DFT (PBEsol) predicts that C5Si2Ta2Ti (No. 156) has a V/N of 12 Å³ per atom.

PET-MAD-S 1.6 (machine-learned potential) predicts that Ag2AlGaTe6Zn2 (No. 1) has a V/N of 30 Å³ per atom.

DFT (r2SCAN) predicts that Co2Mn3O8 (P63mc) (remark: not the ground state; doubtful: the cell isn't fully relaxed) has a V/N of 10 Å³ per atom. In experiments on Co2Mn3O8 (Pmn21), the volume is 10.16 Å³/atom (diffraction).

HISS predicts that Cd3HgS2Se2 (No. 160) has a V/N of 27 Å³ per atom.

hybrid DFT (HSE06) gives D022 VNi3 (I4/mmm) a V/N of 11 Å³ per atom. When it is measured, the volume is 11.14 Å³/atom (diffraction).

HISS gives Ag3SO4F (P-43m) (at 4 GPa) a V/N of 13 Å³ per atom.

DFT (PBEsol) predicts that AsMn3Te4 (No. 121) (remark: not the ground state) has a V/N of 30 Å³ per atom.

rVV10 predicts that BF4H3O (No. 2) (pressure: 4.5 GPa) has a V/N of 8 Å³ per atom. Measurements on BF4H3O (P-1) at ambient pressure find a volume of 9.84 Å³/atom (diffraction).

BEEF-vdW gives Au4InPd (No. 2) a V/N of 19 Å³ per atom.

PET-OMAD-S (machine-learned potential) predicts that PtTa (No. 63) (+3% biaxial strain parallel to (010)) has a V/N of 17 Å³ per atom.

hybrid DFT (HSE06) predicts that HfO10V2W (No. 75) has a V/N of 13 Å³ per atom.

MACE-MPA-0 (machine-learned potential) predicts that C54 NbSi2 (Fddd) has a V/N of 15 Å³ per atom. When NbSi2 (P6222) is measured, the volume is 14.60 Å³/atom (diffraction).

DFT (PBEsol) predicts that Ag2MgS4Ti (No. 82) has a V/N of 22 Å³ per atom.

DFT (LDA) gives 1T-SnSe2 (P-3m1) a V/N of 24 Å³ per atom. In the lab, SnSe2 (P-3m1) shows a volume of 25.74 Å³/atom (diffraction).

DFT (PBEsol) predicts that O2Pb (No. 58) (pressure: 4.5 GPa) has a V/N of 14 Å³ per atom. As measured, O2Pb (P42/mnm) at ambient pressure has a volume of 13.87 Å³/atom (diffraction).

hybrid DFT (HSE06) predicts that GaNb6Pt (No. 200) has a V/N of 17 Å³ per atom.